Computed values

1. CdPb$_{4}$Te$_{5}$ (I4/mmm, tetragonal): MACE-MPA-0 (machine-learned potential) cell volume per atom 34.2 Å³ per atom
2. ordered TiFeRhIn$_{0.5}$Al$_{0.5}$ (P-4m2, tetragonal): GGA-PBEsol electronic density of states near the Fermi level (within about 0.2 eV) 0.183 states/eV per atom, Hill shear modulus 105.7 GPa, aggregate Young's modulus Y (VRH) 270.6 GPa, C$_{11}$ 344.1 GPa, C$_{12}$ 126.8 GPa, C$_{13}$ 143.0 GPa
3. ordered SrTa$_{0.5}$Nb$_{0.5}$NO$_{2}$ (I4, tetragonal): HSE calculated band gap 2.76 eV
4. AlGeS$_{3}$ (P-31m, trigonal): vdW-DF3-opt2 heat of formation -0.78 eV per atom
5. Au$_{2}$Sc$_{3}$Sn$_{2}$Zn$_{2}$ (Cm, monoclinic): SevenNet-0 (machine-learned potential) bulk elastic modulus 77 GPa
6. Se$_{4}$Ti$_{5}$ (I4/m, tetragonal): r2SCAN-L electronic density of states near the Fermi level (within about 0.2 eV) 0.773 states/eV per atom
7. SiH2F2 (C2/c): rev-vdW-DF2 heat of formation -1.57 eV per atom
8. CaFO (C2/m, monoclinic), biaxially strained by +1.2% in the (001) plane: GGA-PBEsol strain energy per atom 0.778 meV atom⁻¹, mean biaxial stress (tension positive) 1.691 GPa
9. C$_{4}$Ta$_{3}$ (Immm, orthorhombic), fixed Ta$_{3}$B$_{4}$ cell: LDA calculated band gap 0.00 eV
10. ordered NbVRuAl$_{0.75}$Ga$_{0.25}$ (P-43m, cubic): revTPSS calculated band gap 0.00 eV
11. GeMn$_{2}$ (P6$_{3}$/mmc, hexagonal), spin-paired calculation: GGA-PBEsol electronic density of states near the Fermi level (within about 0.4 eV) 1.863 states/eV per atom, energy relative to the FM-initialized state 231.2 meV per Mn atom
12. BMg$_{3}$N$_{3}$ (P4/mmm, tetragonal): TASK photon energy at which the absorption coefficient reaches 10 μm⁻¹ 4.505 eV, reflectance (589 nm) 12.24 %, refractive index at 589 nm 2.072, imaginary refractive index (589 nm) 0.080, refractive index at 193 nm 2.205, imaginary refractive index (193 nm) 0.388
13. Co$_{4}$Ga$_{2}$NiRu (R-3m, rhombohedral): SevenNet-l3i5 (machine-learned potential) cell volume per atom 11.8 Å³ per atom
14. orthorhombic BaS$_{3}$V: r²SCAN (remark: doubtful: it includes the strain energy of another functional's geometry) heat of formation -1.63 eV per atom
15. AsBi$_{2}$NZn$_{6}$ (Fm-3m, cubic): r²SCAN cell volume per atom 18.9 Å³ per atom
16. Ge$_{2}$Pu (C2/c, monoclinic), +0.75% axial strain in the [001] direction: GGA-PBEsol net magnetization 0.00 μB/atom
17. TiMoReS6 (Cm), +3.6% uniaxial strain along [100], other dimensions held: rev-vdW-DF2 electronic density of states near the Fermi level (within about 0.2 eV) 0.207 states/eV per atom, strain energy per atom 3.810 meV atom⁻¹, stress along the uniaxial loading direction (positive for tension) 1.993 GPa
18. PbCd3S3Se (R3m), at 4 GPa: r²SCAN cell volume per atom 26.7 Å³ per atom
19. alpha-W: GGA-PBEsol cell volume per atom 15.7 Å³ per atom [observed: volume = 15.85 Å³/atom (diffraction)]
20. Al$_{3}$As$_{3}$BiIn (Amm2, orthorhombic): HSE heat of formation -0.40 eV per atom
21. Hf$_{2}$N$_{5}$NbTi$_{2}$ (R-3m, rhombohedral), biaxially strained by -1.2% in the (0001) plane: HSE electronic density of states near the Fermi level (within about 0.2 eV) 0.274 states/eV per atom, strain energy per atom 5.044 meV atom⁻¹, mean biaxial stress (tension positive) -6.447 GPa
22. Ti8Ir (I4/mmm): r²SCAN electronic density of states near the Fermi level (within about 0.2 eV) 1.680 states/eV per atom
23. Ca3Ga (P4/mmm): GGA-PBEsol lowest q = 0 optical phonon frequency ν$_{opt}$ (minus sign if imaginary) 86.66 1/cm
24. Mn2Ir (Fd-3m): BEEF-vdW cell volume per atom 12.2 Å³ per atom
25. Ag$_{2}$Cs$_{2}$NiPdSe$_{4}$ (Pmm2, orthorhombic): GGA-PBEsol (remark: without LO-TO splitting) highest Γ-point phonon frequency 278 1/cm
26. Au3TaS3Te (R3m): LDA cell volume per atom 25.3 Å³ per atom
27. ferruccite (BF$_{4}$Na), +1.2% axial strain in the [001] direction: GGA-PBEsol longest Na–neighbour distance in the first coordination sphere 2.543 Å, avg. transverse strain ε$_{T}$ -0.175 %
28. C$_{52}$H$_{46}$O$_{4}$ (P-1, triclinic): HSE06+D3 calculated minimum direct band gap 2.672 eV
29. wurtzite BrLi, under 4.5 GPa: LDA lowest q = 0 optical phonon frequency ν$_{opt}$ (minus sign if imaginary) 34.78 1/cm, average high-frequency dielectric constant 3.158, n$_{avg}$ (long-wavelength limit, mean over directions) 1.777, Δn (n$_{e}$ − n$_{o}$) 0.018 [observed: BrLi (Fm-3m) at ambient pressure: electronic permittivity = 3.16 (square of refractive index); BrLi (cubic, Fm-3m) at ambient pressure: refractive index = 1.778 (single crystal, at 1000 nm, 298 K)]
30. ordered AlGaSe$_{1.5}$Te$_{1.5}$ (P2/m, monoclinic): HSE06+D3(BJ) (remark: doubtful: it includes the strain energy of another functional's geometry) heat of formation -0.50 eV per atom
31. TaTi$_{2}$W$_{6}$ (C2/m, monoclinic): PET-OMat-S (machine-learned potential) (remark: without LO-TO splitting) highest Γ-point phonon frequency 270 1/cm
32. layered LiCrO2 (R-3m), -0.8% uniaxial strain along [0001]: rigid-ion Morse (force field) (remark: not the ground state) lowest q = 0 optical phonon frequency ν$_{opt}$ (minus sign if imaginary) 272.8 1/cm